cubic caesium lead chloride; r²SCAN; calculated direct band gap 2.46 eV
B2 ScIr in Pm-3m, #221; r2SCAN+rVV10; heat of formation -1.10 eV/atom [lab value: formation enthalpy = -180 kJ/mol (give or take 0.031, by direct synthesis calorimetry)]
gadolinium orthoferrite (GdFeO₃); r²SCAN; spin magnetic moment of Gd 6.86 μ_B
CeCo₃B₂ in P6/mmm, #191; HSE06; cell volume per atom 11.7 A^3/atom [lab value: volume = 11.23 Å³/atom (diffraction)]
TaCl₅ (tantalum(V) chloride) in C2/m, #12; r²SCAN; cell volume per atom 28.7 A^3/atom [lab value: volume = 26.38 Å³/atom (193 K, diffraction)]
BaZnP₂O₇ (barium zinc diphosphate) in P-1, #2; PBEsol; cell volume per atom 13.0 A^3/atom [lab value: volume = 13.01 Å³/atom (diffraction)]
tetragonal thallium indium selenide in I4/mcm, #140, geometry: r2SCAN-rVV10; G0W0 from r2SCAN, plus r2SCAN's shift by spin-orbit coupling; calculated direct band gap 1.33 eV [lab value: smallest direct gap = 1.36 eV (TlSe type, single crystal, forbidden direct transition fit, optical absorption)]
ZrW₂O₈ (zirconium tungstate) in P2₁3, #198; PBE; second-order elastic constant C33 140 GPa; second-order elastic constant C44 27.3 GPa; second-order elastic constant C66 27.3 GPa [lab value: C44 = 26.2 GPa (alpha, cubic, single crystal, 300 K, pulse-echo ultrasound)]
MnIrSn in F-43m; LDA (remark: in its own antiferromagnetic order); magnetic moment per atom 0.00 μB/atom
Sr (strontium) in Fm-3m, #225; optB86b-vdW; magnetic moment per atom 0.00 μB/atom
Mo2BC in Cmcm; LDA; heat of formation -0.34 eV/atom
La₃Te₄ in I-43d, #220; r2SCAN+rVV10, corrected for spin-orbit coupling; heat of formation -1.86 eV/atom